DFT results

Calculations on RbPbBr3 (space group Pm-3m) (keeping the RbCdBr3 lattice) with DFT (LDA) yield a minimum optical phonon frequency ω_min at the Γ point (imaginary modes negative) of -29.22 cm-1.
With DFT (LDA), we obtain for Hf3V2 (space group P3m1) (keeping the Hf3Ta2 lattice) a DOS near EF (about ±0.2 eV) of 1.860 states/eV per atom and a maximum local spin moment of 0.002 μB.
Calculations on Cr2Te3 (space group R-3) with DFT (LDA) yield a DOS near EF (about ±0.2 eV) of 0.450 states/eV per atom, a near-EF spin polarization of 46.08 % and a maximum local spin moment of 2.998 μB. Experimentally, Cr2Te3 (trigonal, Cr-deficient NiAs-type, P-31c) has an ordered moment of 2.6 μB (for Cr, neutron diffraction).
With DFT (PBEsol), we obtain for CoNi2Pd (space group I-4m2) a DOS near EF (about ±0.2 eV) of 1.233 states/eV per atom, a mean magnitude of the group velocity on the Fermi surface of 2.688 10⁵ m/s, a near-EF spin polarization of -74.22 % and a maximum local spin moment of 1.801 μB.
Calculations on GaLuO3 (space group P63/mmc) with hybrid DFT (HSE06) yield a calculated band-gap energy of 2.7 eV.
Calculations on ZnSiN2 (space group P3m1) (+2.4% biaxial strain parallel to (0001)) with PBE+D3(BJ) yield an energy relative to the unstrained structure of 13.74 meV per atom and a mean in-plane stress σ∥ (positive = tensile) of 8.406 GPa.
With PBE+D3(BJ), we obtain for Sb2SSeTe (space group R3m) (-0.75% biaxial strain parallel to (0001)) an out-of-plane strain normal to (0001) of 0.830 %.
Calculations on Pb2BiVO6 (space group Pmm2) with DFT (PBEsol) yield an E_f of -1.6 eV/atom.
With rigid-ion Morse (force field), we obtain for TiSiO4 (space group Cmmm) a mean atomic volume of 9 Å^3/atom.
With rev-vdW-DF2, we obtain for PbO (space group Pmn21) a calculated band-gap energy of 1.7 eV. As measured, PbO (tetragonal alpha-PbO (litharge), P4/nmm) has a band gap of 1.8 eV (single crystal, reflectivity).
Calculations on MnO (space group I-4m2) (+1.5% biaxial strain parallel to (001)) with rigid-ion Morse (force field) (remark: doubtful: it relaxed to a cell whose proportions differ from the given one's by over 8%) yield a mean in-plane stress σ∥ (positive = tensile) of -0.800 GPa.
Calculations on Ga2InBN4 (space group P3m1) with rev-vdW-DF2 yield a mass per unit volume of 6.337 g/cm3, a nearest-neighbor distance averaged over all atoms of 1.820 angstrom, an a-axis length of 3.099 angstrom, a cell parameter along the c axis of 10.11 angstrom and an average of the 3 shortest interatomic distances from the In site of 2.075 angstrom.
With DFT (PBEsol), we obtain for SnSi2O6 (space group C222) (+4.5% biaxial strain parallel to (001)) a longest O–neighbour distance in the first coordination sphere of 1.641 angstrom and an out-of-plane strain normal to (001) of -6.380 %.
With PET-MAD-S 1.6 (machine-learned potential), we obtain for TaSiC2 (space group R3m) an E_f of -0.1 eV/atom.
With DFT (PBE), we obtain for Nb2WMo (space group Pmm2) (+2% biaxial strain parallel to (001)) an a-axis length of 3.292 angstrom, a b-axis lattice constant of 4.658 angstrom, a cell parameter along the c axis of 8.984 angstrom, a mass per unit volume of 11.22 g/cm3, a nearest-neighbor distance averaged over all atoms of 2.760 angstrom and a minimum first-shell distance around Nb of 2.769 angstrom.
With DFT (PBEsol), we obtain for Re2Cr (space group P-3m1) (+1.2% biaxial strain parallel to (10-10)) a DOS near EF (about ±0.2 eV) of 1.089 states/eV per atom, an energy relative to the unstrained structure of 6.588 meV per atom and a mean in-plane stress σ∥ (positive = tensile) of 6.355 GPa.